Calculated properties

At the HSE06 hybrid DFT level, SrGa12O19 [P63/mmc] shows a least vertical distance from the electrons' band to the next, near its edge, in HSE06, up to 5 eV of 0.26 eV.
At the r2SCAN meta-GGA level, PbO2 [Pm] shows a density of 8.27 g/cm³, an energy above competing phases of 78 meV/atom, a cohesive energy of 3.72 eV/atom and a states at Fermi level of 0.08 per eV per atom. Measurements on PbO2 (P42/mnm) find a cohesive energy of 970.7 kJ/mol (298 K). Measurements on PbO2 (tetragonal, P42/mnm) find a density of 9375 kg/m³ (293 K).
According to r2SCAN+rVV10, monoclinic Hg2 I8 Pd1 Rb2 [C2/m] has a density of 5.59 g/cm³, an energy above competing phases of 5 meV/atom and a cohesive energy of 2.23 eV/atom.
At the r2SCAN+rVV10 level, a (012) slab of monoclinic ordered Sb2Te0.5Se2.5 [P21/c] shows a surface energy of 0.26 J/m2.
According to r2SCAN meta-GGA, cubic Au6 Mg9 Pt1 [Pm-3m] has a magnetic moment of 0.00 μB/atom.
According to RPBE, a (01-11) slab of trigonal As2 Co1 Mn1 [P-3m1] (slab: large) has an adsorption energy of H by RPBE of 0.26 eV, an adsorption energy of S by RPBE of -0.37 eV and an adsorption energy of H less that of S by RPBE of 0.63 eV.
According to a hydrogen-like model (on r2SCAN+rVV10's band mass), interstitial H in ReGaSi [Fdd2] (remark: a hydrogen-like estimate) has a defect's donor level, below the conduction-band bottom of 0.00 eV and a defect's deepest level, from the nearer band edge of 0.00 eV.
At the r2SCAN+rVV10 level, tetragonal ordered Hg0.25Cd0.75Te [I-42m] shows a magnetic moment of 0.00 μB/atom.
At the r2SCAN meta-GGA level, the (001) surface of TbScFe2Si4 [P21/m] (no spin) shows a work function of 4.63 eV.
According to r2SCAN meta-GGA, trigonal B12 In1 Sb1 Ti7 [P3m1] has a formation energy of -0.97 eV/atom.
At the r2SCAN0 level, rhombohedral Ac1 F48 In8 Sc7 [R-3] shows a volume of 16.1 Å³/atom.
According to optB86b-vdW, monoclinic As1 Bi1 O3 [P21/c] has a density of 7.32 g/cm³ and an energy above competing phases of -61 meV/atom.
At the r2SCAN+rVV10 level, orthorhombic Al2 O8 Sb1 Ta1 [Imm2] shows a volume of 10.2 Å³/atom.
At the r2SCAN+U level, the Vac_{V}⁰ defect in cubic O4 Si1 V2 [Fd-3m] (V-rich) shows a formation energy of 1.45 eV.
At the HSE06+D3 level, tetragonal H32 I7 N8 O32 Tc1 [P-4] shows a magnetic moment of 0.00 μB/atom.
According to r2SCAN meta-GGA, the (100) surface of PbCd2O4 [Pbam] has a surface energy of 1.10 J/m2.
According to HSE06 hybrid DFT, B-Ta2O5 has a calculated least direct gap of 4.94 eV and a calculated band gap with spin-orbit coupling of 4.70 eV. Experimentally, Ta2O5 (Amm2) has a band gap of 4.0 eV (powder, diffuse reflectance).
At the r2SCAN meta-GGA level, monoclinic Al1 Ir2 O6 [P21/c] shows a formation energy of -1.57 eV/atom.
According to r2SCAN meta-GGA, the (10-1) surface of Zr7Ni4As8 [Pm] (no spin) has a surface energy of 1.13 J/m2.
According to r2SCAN meta-GGA, a (110) slab of cubic Ga4 W1 [Im-3m] has an adsorption energy of whole H2O in r2SCAN of -0.45 eV.
At the r2SCAN+rVV10 level, monoclinic KVO2(SO4)·3H2O [P21] shows a magnetic moment of 0.00 μB/atom.
At the r2SCAN+rVV10 level, orthorhombic Hg1 Mg2 Te3 [Cmc21] shows a formation energy of -0.73 eV/atom.
According to r2SCAN+rVV10, Be2GeTe4 [I-4] has a magnetic moment of 0.00 μB/atom.
According to r2SCAN meta-GGA, tetragonal Ni4 Ta2 W3 [I4mm] has a root-mean-square Fermi velocity of 3.10 10⁵ m/s, a plasma frequency along a of 3.39 eV, a plasma frequency along b of 3.39 eV and a plasma frequency along c of 2.49 eV.
At the r2SCAN+rVV10 level, rhombohedral Ca4 Hf1 P2 Se3 [R-3m] shows a shear modulus of 48 GPa and a Young's modulus of 116 GPa.
According to r2SCAN+rVV10, ZnInAsSe [R3m] has a volume of 25.5 Å³/atom.
At the r2SCAN meta-GGA level, Cu2MgSiS4 [Pmn21] shows an electrons' distance to the next band at their edge of 0.52 eV, a holes' least distance to the next band, among the states near their edge of 0.10 eV, a hole mass in the lightest direction of 0.62 mₑ, a hole mass in the heaviest direction of 4.00 mₑ, a distance from the holes' edge to the other spin's of 0.00 eV and a holes' distance to the next band at their edge of 0.14 eV.
According to r2SCAN meta-GGA, a single copper impurity atom in orthorhombic C1 Co2 [Pnnm] has a heat of solution of Cu of 0.45 eV, a heat of solution of Cu at saturation of 0.45 eV, a change of volume by one atom of Cu of 1.2 Å³ and an excess of the heat at saturation over that from the element of 0.00 eV.
According to DFT-LDA, V4Pd2C3 [C2/m] has a bulk modulus of 248 GPa.
According to r2SCAN meta-GGA, orthorhombic F7 Rh1 Sn1 [Imma] has a density of 4.36 g/cm³, an energy above competing phases of 37 meV/atom and a cohesive energy of 3.88 eV/atom.
At the r2SCAN meta-GGA level, hexagonal Cu1 Lu1 O2 [P63/mmc] shows a shear modulus of 39 GPa and a Young's modulus of 108 GPa.
At the HSE06 hybrid DFT level, cubic As1 Ni1 Sc1 [F-43m] shows a calculated band gap of 0.71 eV.